monoclinic Cd3HgTe4 (Pm, No. 6)
functional: SevenNet-0 (machine-learned potential)
cell volume per atom: 36.6 A^3/atom

rhombohedral GaB4N5 (R3m, No. 160)
functional: GFN1-xTB (tight binding)
bulk modulus B: 291 GPa

YPdTlO4 (I4mm)
functional: MACE-MPA-0 (machine-learned potential)
lowest Γ-point phonon frequency excluding acoustic modes (imaginary reported as negative): -135.5 1/cm

trigonal MgZnO2 (P3m1, No. 156), under uniaxial strain of +3.6% in the [0001] direction, other dimensions fixed
functional: DFT-LDA
total energy per atom referenced to zero strain: 8.428 meV/atom
σ (uniaxial, tension positive): 6.876 GPa

MgAl2H8, 2D form
functional: r²SCAN
calculated energy gap: 5.39 eV

BiNbO4 (Cmmm)
functional: PET-OMAD-S (machine-learned potential)
remark: without LO-TO splitting
maximum zone-center phonon frequency (no LO-TO splitting): 724 1/cm
experiment: BiNbO4 (Pnna): highest zone-centre phonon 894 cm⁻¹ (powder, Raman scattering at room temperature)

cubic PbHfO3, under 16 GPa
functional: HSE06@PBE
calculated energy gap: 3.51 eV
experiment: PbHfO3 (perovskite, Pbam) at ambient pressure: band gap 3.4 eV (optical measurement)

Mo2CB (R-3m)
functional: r²SCAN
lattice parameter a: 3.137 Å
lattice constant c: 15.23 Å
ρ_calc: 8.244 g/cm³
mean nearest-neighbour (NN) spacing: 2.180 Å
experiment: Mo2CB (Cmcm): density 8.74 g/cm³ (from unit cell)